Formula, Space group, Case, Method, Remark, Result, measured
Br2 O1 Sr2, "Ibam, No. 72", -, GGA-PBEsol, -, volume per atom 26.6 Å3/atom, -
C2 Nb1 Ti3, "Pm, No. 6", -, r2SCAN+SOC, -, volume per atom 13.4 Å3/atom, -
Ac1 Lu1 Se3, "Cmcm, No. 63", -, GGA-PBEsol, -, effective mass of electrons 0.46 m0, -
Ir1 Pd3 Ru2 Zn6, "Cmmm, No. 65", -, HSE, -, ΔE_f -0.36 eV atom⁻¹, -
Bi2InTeSe3Cl, Cm, -, PBEsol+D3, -, ΔE_f -0.56 eV atom⁻¹, -
cotunnite-type calcium fluoride, -, -, r²SCAN, -, unit-cell parameter a 5.927 Å; lattice parameter b 3.563 Å; lattice parameter c 6.972 Å; ρ 3.522 g/cm^3; average distance from each atom to its closest neighbor 2.310 Å; F–neighbour distance averaged over the 3 closest atoms 2.347 Å, "a = 6.018, b = 3.614, c = 7.023 Å (single crystal, single-crystal X-ray diffraction, on the paper's own axes); CaF2 (Fm-3m): density = 3.18 g/cm³ (natural)"
Cd1 Se1 Te1 Zn1, "R3m, No. 160", -, GGA-PBEsol, -, volume per atom 28.1 Å3/atom, -
C2 Ge1 Si2 Sn5, "Cm, No. 8", -, r²SCAN, -, volume per atom 22.4 Å3/atom, -
Hg2 Mg2 S3 Se1, "R3m, No. 160", under biaxial strain of -1% in the (112̄0) plane, HISS, -, volume per atom 24.5 Å3/atom, -
Ag1 K1 Rb1 Sb1, "Ama2, No. 40", -, GGA-PBEsol, -, volume per atom 34.9 Å3/atom, -
B2PAs, P-4m2, at 12 GPa, r²SCAN, -, volume change -6.561 %, -
Ag3 Zr1, "P6₃/mmc, No. 194", -, EAM (force field), without LO-TO splitting, highest phonon wavenumber at q = 0 (without LO–TO splitting) 195 cm⁻¹, -
In2 S3 Sb2 Se2 Te1, "Pm, No. 6", -, rSCAN, -, effective mass of electrons 0.23 m0, -
Cd1 In1 Sb1, "P6₃mc, No. 186", -, HSE, -, theoretical energy band gap 0.00 eV, -
anti-CdI2-type Ti2O, P-3m1, +3% shear strain between [11-20] and [1-100], rVV10, -, density of electronic states g(E) within roughly 0.2 eV on either side of the Fermi level 0.360 states/eV per atom; average Fermi velocity 3.747 10⁵ m/s; strain energy per atom 4.067 meV per atom; shear stress component 3.469 GPa, -
GeSn, Pmma, on the lattice of SiSn, WC, -, density of electronic states g(E) within roughly 0.2 eV on either side of the Fermi level 0.065 states/eV per atom, -